Computed values

SevenNet-0+D3(BJ) (machine-learned potential) run on In3GaTeSe3 in P3m1, Bi substituting for Se (site 3 of 3), 1 in 12 finished: substitution energy E_sub = 1.7 eV
PET-MAD-S 1.6 (machine-learned potential) run on orthorhombic ordered Sc0.5In0.5N in Pmmn, #59 finished: compression modulus = 192 GPa
PBEsol run on orthorhombic Ag3 Al5 in Amm2, #38, neutral aluminum antisite on the silver site (AlAg) (next to 4 Ag and 8 Al), 32-atom supercell finished: average outward breathing displacement of the defect's nearest neighbours = -0.004 Å, max. displacement of host atoms = 0.044 Å
MACE-MPA-0 (machine-learned potential) run on Ge1 S1, chlorine dopant on a sulfur site (ClS) in a sheet, 1 in every 16 substituted finished: substitution energy E_sub = -0.1 eV
LDA run on InAl2P2As in P3m1, Se substituting for P (next to 3 Al and 1 In), 25% Se finished: calculated maximum gap around the Fermi energy = 0.606 eV, calculated occupied-unoccupied gap = 0.000 eV
PBEsol run on cubic Laves phase ZrCo2, iron dopant on a cobalt site (FeCo), 1 in every 16 substituted finished: DOS within ~0.4 eV of EF = 1.245 states/eV per atom, electron spin polarization in an energy window around EF = -6.02 %, total magnetization of the cell = 2.022 Bohr magnetons, largest atomic spin magnetic moment = 1.213 Bohr magnetons
r2SCAN+D3(BJ) run on orthorhombic Sb2Se3, ultrathin sheet, 1-layer-thick film finished: ionization energy = 5.4 eV; vs measured: Sb2Se3 (orthorhombic, Pbnm setting, Pnma): ionisation energy = 5.13 eV ((100) face, XPS valence band edge and secondary electron cut-off)
r²SCAN run on L10 PdAu(110), 10.0 Å thin film (remark: doubtful) finished: DOS within ~0.2 eV of EF = 0.759 states/eV per atom
HSE06@PBE run on cubic F2 Sn1(111) in Fm-3m, #225, 13.4 Å thin film finished: ionization energy = 6.3 eV
PBE+D3(BJ) run on monoclinic Mo3 S4 Se2 in Cm, #8, ultrathin sheet, 1-layer-thick film finished: mh* (harmonic average over directions) = 0.636 m₀
PBEsol run on monoclinic ordered Sc0.75Al0.25N(010) in C2/m, #12, 4.6 Å thin film finished: EA = 3.3 eV
rVV10 run on trigonal Ga1 Ge2 Sb1 Se1 Te4 in P3m1, #156 (remark: doubtful: the cell and its end members may not have kept one structure) finished: energy relative to the composition-weighted average of Ge2SbGaTe5 and Ge2SbGaSe5 in their P3m1 forms = 7.344 meV/atom
HSE06 run on rhombohedral ordered AlSe0.75S0.25 in R3m, #160, gallium dopant on an aluminum site (GaAl) (site 1 of 4), 1 in every 16 substituted finished: calculated maximum gap around the Fermi energy = 1.846 eV, calculated occupied-unoccupied gap = 1.846 eV
PBEsol run on orthorhombic Nb1 O8 Ru2 Ti1 in Cmmm, #65 finished: DOS within ~0.4 eV of EF = 0.533 states/eV per atom, electron spin polarization in an energy window around EF = -12.67 %, largest atomic spin magnetic moment = 0.492 Bohr magnetons
PBE run on monoclinic Pb6 S1 Se3 Sn4 Te6 in C2, #5 (remark: doubtful: it includes the strain energy of another functional's geometry) finished: energy relative to the composition-weighted average of Pb3Sn2Se2Te3 and Pb3Sn2S2Te3 in their Imm2 forms = 0.432 meV/atom
r²SCAN run on In1 N6 Sc2 Y3, (010) thin film, ~7 Å slab cut parallel to {110} of the tetragonal parent structure, with La occupying the outermost Y sites finished: ionization energy = 2.1 eV
PBEsol run on zinc-blende Si0.5Ge0.5 in F-43m, #216, bismuth dopant on a silicon site (BiSi), 1 in every 27 substituted finished: lattice parameter along the a axis = 5.567 Å, ⟨d⟩ from the doped site to its 4 NNs = 2.677 Å, change in cell volume per atom = 1.469 %
PBEsol run on GaAlN2 in P3m1, neutral Al interstitial, under +1.6% of biaxial strain in the (0001) plane, 32-atom cell finished: calculated maximum gap around the Fermi energy = 1.120 eV, calculated occupied-unoccupied gap = 0.000 eV
PBEsol run on rhombohedral Ga1 In2 N5 Sc2 in R3m, #160, sulfur dopant on a nitrogen site (SN) (next to 3 In and 3 Sc), 1 in every 20 substituted finished: substitution energy E_sub = 1.5 eV
PBE run on monoclinic Ge1 Se1 Sn1 Te1(010) in Cm, #8, 8.4 Å thin film finished: ionization energy = 4.5 eV
PBE+D4+SOC run on rhombohedral Sb2 Te3 in R-3m, #166 (remark: doubtful: it includes the strain energy of another functional's geometry) finished: formation energy = -0.1 eV atom⁻¹; vs measured: formation enthalpy = -56.5 kJ/mol, or -0.117 eV/atom (rhombohedral, 298 K)
PBEsol run on Rb4GaVF12 in P-3m1, neutral F vacancy (1-fold site), 36-atom cell (remark: doubtful: the moment doesn't fit the electron count, so bands are partly filled on this k-mesh) finished: total magnetization of the cell = 0.683 Bohr magnetons, largest atomic spin magnetic moment = 0.594 Bohr magnetons
PBEsol run on LiCu3 in Pm-3m finished: V/N = 11 A^3/atom
LDA run on rhombohedral Ge1 In2 Te4 in R-3m, #166 (remark: without LO-TO splitting) finished: highest Γ-point phonon frequency = 161 1/cm
LDA run on chalcopyrite ZnGeP2(110) in I-42d, #122, 5.8 Å thin film finished: E_surf = 1.0 J/m^2
PBEsol run on orthorhombic Cl3 Fe1 K1(001) in Pnma, #62, 7.1 Å thin film finished: E_surf = 0.3 J/m^2
r2SCAN+D3(BJ) run on monoclinic ordered GaSe0.25S0.75 in Cm, #8 finished: V/N = 22 A^3/atom
r2SCAN+rVV10 run on ScAlO3 in R3c finished: calculated maximum gap around the Fermi energy = 5.342 eV, calculated occupied-unoccupied gap = 5.342 eV
LAK run on marcasite-type OsP2(010) in Pnnm, #58, 5.9 Å thin film finished: ionization energy = 5.3 eV
PBEsol run on monoclinic ordered Ga0.625Al0.375N in Cm, #8 finished: lattice parameter along the a axis = 10.24 Å, cell length b = 6.309 Å, lattice parameter c = 7.486 Å
WC run on tetragonal As1 B2 In1 P2 in I-4m2, #119, tellurium dopant on a phosphorus site (TeP), 1 in every 10 substituted (remark: doubtful: it includes the strain energy of another functional's geometry) finished: substitution energy E_sub = 1.9 eV
rVV10 run on rhombohedral Bi1 Ge1 Sb1 Te4 in R3m, #160 (remark: doubtful: it includes the strain energy of another functional's geometry) finished: formation energy = -0.1 eV atom⁻¹